Computed values

compound	space group	system	experiment	method	remark	result
NaCuHgSiSSe3	P1	-	-	r2SCAN meta-GGA	-	density 5.040 g/cm³; mean distance to the nearest neighbour 2.343 Å; lattice constant a 5.777 Å; lattice constant b 5.836 Å; lattice constant c 6.943 Å; mean distance from the Si site to its 4 nearest neighbours 2.257 Å
HgZnSe2	I-42d	-	-	SCAN+rVV10	-	mean electron mass 0.03 m_e
Cs2GaCl5	I4mm	-	-	HLE16	doubtful	hole mass (harmonic mean over directions) 4.779 m_e
Ti4GaGe	P4/mmm	-	-	DFT (PBEsol)	-	resistivity times mean free path, ρλ (along c) 42.39 10⁻¹⁶ Ω m²
CaCuF6	R-3	-	-	SevenNet-l3i5 (machine-learned potential)	without LO-TO splitting	top optical phonon 480 cm-1
K2Te5	C2/m	-	-	DFT (PBEsol)	-	bulk modulus 20 GPa
Bi2AsPSe8	P1	-	-	DFT-LDA	doubtful	energy of formation -0.08 eV/atom
SnSSe	I2_12_12_1	at the lattice parameters of GeSSe	SnSSe (alloy, P-3m1): band gap = 1.59 eV (nanostructure, diffuse reflectance)	M06-2X	-	computed band gap 4.91 eV
ZrRuAuZn	I-4m2	-	-	PBEsol+DMFT	-	computed band gap 0.00 eV
YBaCuFeO5	P4mm	+2% [001] uniaxial strain	-	r2SCAN meta-GGA	not the ground state	mean transverse strain -0.313 %
NbWSi	Pnma	-	-	HSE06 hybrid DFT	-	lowest optical phonon at the zone centre (negative if imaginary) 99.01 cm⁻¹
Pb3GeSi6	R3m	-	-	DFT (PBEsol)	-	density of states within about 0.2 eV of the Fermi level 0.146 states/eV per atom